| compound | space group | system | theory | remark | result | observed |
|---|---|---|---|---|---|---|
| Ti3Zn2O | P4132 | - | r²SCAN | - | compression modulus 150 GPa | - |
| Ti3CBi | Pm-3m, cubic | - | r2SCAN+rVV10 | the magnetic order is undecided | net spin moment 0.48 μB per atom | - |
| Rh2Ge | Pnma, orthorhombic | - | r²SCAN | - | G-modulus 75 GPa; modulus of elasticity 202 GPa | - |
| La2TeS2 | P-3m1, trigonal | temperature: 300, mass of: Te, mass: 79.0 | Boltzmann equation in r2SCAN+rVV10, with Te's mass set to 79 | - | share of κ_lat due to interband phonon tunnelling at 300 K (r2SCAN, Boltzmann equation, mass substitution on one element) 1.00 %; Γ_4ph/Γ_total of heat-carrying phonons at 300 K (r2SCAN, BTE, mass of one element changed) 7.0 %; phonon mean free path at 50% cumulative lattice thermal conductivity at 300 K (BTE, r2SCAN, one element's mass changed) 38.0 nm; lattice thermal conductivity along the a axis at 300 K from the Boltzmann transport equation in r2SCAN with the atomic mass of one element changed 4.88 W/m-K; b-direction κ_ph at 300 K from the Peierls–Boltzmann equation at the r²SCAN level, with one element assigned a different atomic mass 4.88 W/m-K; κ_L along c at 300 K (r2SCAN BTE, mass of one atomic species changed) 4.76 W/m-K | - |
| Ag2SnTeSe2 | Cmc21 | (101) surface | r2SCAN+rVV10 | - | E_surf 0.38 J/m² | - |
| Mo3AlMgLiO12 | R-3, rhombohedral | - | r²SCAN | - | computed Kane parameter E_p for the transition across the lowest direct bandgap 0.06 eV | - |
| double perovskite MnCoSm2O6 | - | temperature: 300 | Boltzmann equation in PET-OMat, on a structure that the potential relaxed and DFT didn't | - | MLIP-BTE average phonon linewidth normalized by frequency at 300 K 2.22 %; relative weight of the Wigner coherence term in κ_lat at 300 K (BTE with an ML interatomic potential) 8.19 %; proportion of heat-carrying phonon scattering due to 4-phonon interactions at 300 K (Peierls-Boltzmann equation, machine-learning force field) 3.9 %; phonon mean free path at 50% cumulative lattice thermal conductivity at 300 K (BTE, machine-learning potential) 39.4 nm | - |
| Ni5ErH6 | P3m1, trigonal | - | r²SCAN | 4f moments left out; the magnetic order is undecided | net spin moment 0.06 μB per atom | - |
| TiVC2 | R-3m | - | PBEsol | - | square-wire resistivity ρ (w = 8 nm, T = 300 K) 35.1 uOhm cm | - |
| GdLiTe2 | R-3m, rhombohedral | - | r²SCAN | - | D_calc 5.90 g/cm³; energy above the convex hull of competing phases -25 meV per atom; atomization energy per atom 4.04 eV per atom | - |
| chalcopyrite copper gallium ditelluride | - | - | AMSET without the carriers' screening of phonons (r2SCAN's bands fitted to HSE06's, with spin-orbit coupling) | - | POP share of the total hole scattering rate at 300 K (pure crystal) 91 %; AMSET p-type PF_best/PF_worst at 300 K and the optimal doping for the best axis 1.0; maximum p-type power factor along the best axis at 300 K from AMSET 16.4 μW/(cm K²); AMSET electrical conductivity at 300 K for a hole concentration of 10¹⁹ cm⁻³ 229 S/cm; AMSET carrier mobility at a p-type doping level of 10¹⁹ cm⁻³ and T = 300 K 143 cm²/(V s) | - |
| CaMg3GeN4 | I41/a | - | HSE06 | - | computed energy gap 3.42 eV | - |
| chalcopyrite copper aluminium ditelluride | - | temperature: 300 | PBEsol | - | c-axis lattice thermal conductivity at 300 K (BTE, PBEsol) 11.64 W/m-K | thermal conductivity = 5.6 W/(m K) (300 K, less the electrons' part) |
| FeMnY2O6 | P21/c, monoclinic | start: r²SCAN+U | G0W0 from r2SCAN+U | - | G0W0(r2SCAN+U) quasiparticle gap 2.19 eV; smallest direct QP gap between same-spin bands from one-shot GW on r2SCAN+U 2.45 eV; conduction-band-edge exchange splitting Δ_ex (G₀W₀/r²SCAN+U) 0.00 eV; exchange splitting of the valence band maximum from G₀W₀ on top of r²SCAN+U 0.00 eV | - |
| V2GeN | P63/mmc | - | r²SCAN | - | G-modulus 84 GPa; modulus of elasticity 215 GPa | - |
| Ir3Ge7 | Im-3m, cubic | - | r2SCAN, intrinsic part, bands filled at 300 K | - | σ_SH (r2SCAN, spin ∥ spin current) 0 ħ/e S/cm; spin Hall conductivity (r2SCAN) 35 ħ/e S/cm | - |